Simulation summary

- kosmochlor (NaCrSi₂O₆): vdW-DF-cx lattice parameter a 9.616 Å, unit cell dimension b 8.705 Å, lattice parameter c 5.270 Å, unit cell parameter beta 107.09 ° [experiment: a = 9.567, b = 8.695, c = 5.263 Å (10 K, neutron powder diffraction, on the paper's own axes)]
- ThRh3 (space group Pm-3m): r2SCAN-L lattice parameter a 4.134 Å [experiment: a = 4.139 Å (diffraction)]
- KSi₂P₃ (space group C2/c, No. 15): BEEF-vdW lattice parameter a 10.230 Å, unit cell dimension b 10.229 Å, lattice parameter c 21.344 Å, unit cell parameter beta 96.88 °
- Gd₄GaSbS₉ (space group Aea2, No. 41): vdW-DF3-opt2 lattice parameter a 13.546 Å, unit cell dimension b 13.846 Å, lattice parameter c 14.064 Å [experiment: a = 13.573, b = 13.896, c = 14.098 Å (293 K, diffraction, on the paper's own axes)]
- α-KHF₂ (space group I4/mcm, No. 140): PBE+D3 lattice parameter a 5.679 Å, lattice parameter c 6.814 Å [experiment: a = 5.681, c = 6.824 Å (tetragonal)]
- Y5Sn3 (space group P63/mcm): r2SCAN+D3 lattice parameter a 8.918 Å, lattice parameter c 6.547 Å [experiment: a = 8.902, c = 6.536 Å (diffraction)]
- Ba₃V₂O₈ (space group R3̄m, No. 166): PBE+D3 lattice parameter a 5.790 Å, lattice parameter c 21.294 Å [experiment: a = 5.78, c = 21.34 Å (single crystal, 298 K)]
- WOF₄ (space group P1̄, No. 2): DFT (r2SCAN) lattice parameter a 5.090 Å, unit cell dimension b 8.671 Å, lattice parameter c 8.700 Å, lattice angle α 112.24 °, unit cell parameter beta 93.69 °, lattice angle γ 93.70 °
- Hg₃Se₂Br₂ (space group C2/m, No. 12): DFT (PBEsol) lattice parameter a 17.350 Å, unit cell dimension b 9.355 Å, lattice parameter c 9.956 Å, unit cell parameter beta 90.84 ° [experiment: a = 17.529, b = 9.408, c = 9.775 Å (on the paper's own axes)]
- EuTiO3 (space group Pm-3m): vdW-DF3-opt2 lattice parameter a 3.896 Å [experiment: a = 3.897 Å (perovskite, cubic or pseudocubic cell)]
- skutterudite RhSb₃: MS2 lattice parameter a 9.270 Å [experiment: a = 9.229 Å]
- BiMnO3 (space group C2/c): MS2 lattice parameter a 9.538 Å, unit cell dimension b 5.593 Å, lattice parameter c 9.843 Å, unit cell parameter beta 110.89 ° [experiment: a = 9.552, b = 5.627, c = 9.878 Å (single crystal, 300 K, single-crystal X-ray diffraction, on the paper's own axes)]
- Na₃Li(SO₄)₂·6H₂O (space group R3c, No. 161): optB86b-vdW lattice parameter a 8.403 Å, lattice parameter c 30.178 Å [experiment: a = 8.44, c = 30.19 Å]
- Tl₂Hg₃Te₄ (space group C2/c, No. 15): OFR2 lattice parameter a 12.725 Å, unit cell dimension b 7.403 Å, lattice parameter c 13.818 Å, unit cell parameter beta 117.70 °
- beta-Na₂S₂: optB86b-vdW lattice parameter a 4.460 Å, lattice parameter c 10.161 Å [experiment: a = 4.494, c = 10.228 Å (β, Li2O2 type, X-ray diffraction)]
- SrCrO₄ (space group P2₁/c, No. 14): DFT (r2SCAN) lattice parameter a 6.734 Å, unit cell dimension b 7.392 Å, lattice parameter c 8.595 Å, unit cell parameter beta 126.57 ° [experiment: a = 7.065, b = 7.376, c = 6.741 Å (monazite-type, P21/n setting, powder XRD, on the paper's own axes)]
- corundum-type V₂O₃ (space group R3̄c, No. 167): r2SCAN+D3 lattice parameter a 4.937 Å, lattice parameter c 13.928 Å [experiment: a = 4.955 Å (corundum)]
- TlAgTe₂ (space group I4̄m2, No. 119): DFT (PBE) lattice parameter a 3.569 Å, lattice parameter c 19.020 Å [experiment: a = 3.92, c = 15.22 Å (298 K)]
- rock-salt YN (space group Fm-3m): r2SCANh lattice parameter a 4.890 Å [experiment: a = 4.894 Å (powder)]
- CaNb2O6 (space group Pbcn): MS2 lattice parameter a 15.013 Å, unit cell dimension b 5.782 Å, lattice parameter c 5.207 Å [experiment: a = 14.94, b = 5.73, c = 5.22 Å (single crystal, single-crystal X-ray photographs, on the paper's own axes)]
- BaDy2CuO5 (space group Pnma): r2SCAN+D4 lattice parameter a 12.119 Å, unit cell dimension b 5.643 Å, lattice parameter c 7.116 Å [experiment: a = 12.206, b = 5.673, c = 7.136 Å (diffraction, on the paper's own axes)]
- o-Fe₇C₃ (space group Pnma, No. 62): DFT (PBEsol) lattice parameter a 4.449 Å, unit cell dimension b 6.754 Å, lattice parameter c 11.561 Å [experiment: a = 4.537, b = 6.892, c = 11.913 Å (diffraction, on the paper's own axes)]
- marcasite RuP₂: HSEsol lattice parameter a 5.070 Å, unit cell dimension b 5.846 Å, lattice parameter c 2.840 Å [experiment: a = 5.117, b = 5.891, c = 2.871 Å (diffraction, on the paper's own axes)]
- Ni3Si (space group Pm-3m): PBE0 lattice parameter a 3.459 Å [experiment: a = 3.505 Å (β1, L1_2, phase stable below 1040 C)]
- Ba3GeS5 (space group Pnma): r2SCANh lattice parameter a 12.099 Å, unit cell dimension b 9.586 Å, lattice parameter c 8.669 Å [experiment: a = 12.053, b = 9.55, c = 8.598 Å (296 K, diffraction, on the paper's own axes)]
- CaAlSiN₃ (space group Cc, No. 9): B3LYP lattice parameter a 9.882 Å, unit cell dimension b 5.674 Å, lattice parameter c 5.063 Å, unit cell parameter beta 90.07 °
- Li₂B₄O₇ (space group I4₁cd, No. 110): hybrid DFT (HSE06) lattice parameter a 9.468 Å, lattice parameter c 10.748 Å [experiment: a = 9.477, c = 10.286 Å (tetragonal)]
- tetragonal PdS: optB86b-vdW lattice parameter a 6.466 Å, lattice parameter c 6.638 Å [experiment: a = 6.443, c = 6.623 Å (tetragonal)]
- orthorhombic perovskite NdScO₃: optB88-vdW lattice parameter a 5.818 Å, unit cell dimension b 8.031 Å, lattice parameter c 5.590 Å [experiment: a = 5.776, b = 8.003, c = 5.576 Å (orthorhombic perovskite, Pnma setting, powder X-ray diffraction, on the paper's own axes)]
- Ga₂Sn₂S₅ (space group Pna2₁, No. 33): MS2 lattice parameter a 12.526 Å, unit cell dimension b 6.277 Å, lattice parameter c 10.938 Å [experiment: a = 12.41, b = 6.22, c = 10.88 Å (diffraction, on the paper's own axes)]
- FePS₃ (space group C2/m, No. 12): LAK lattice parameter a 5.986 Å, unit cell dimension b 10.493 Å, lattice parameter c 6.907 Å, unit cell parameter beta 106.89 ° [experiment: a = 5.947, b = 10.3, c = 6.722 Å (monoclinic C2/m layered, diffraction, on the paper's own axes)]
- TlBiTe₂ (space group R3̄m, No. 166): optB88-vdW lattice parameter a 4.576 Å, lattice parameter c 23.722 Å [experiment: a = 4.509, c = 23.13 Å (F5_1)]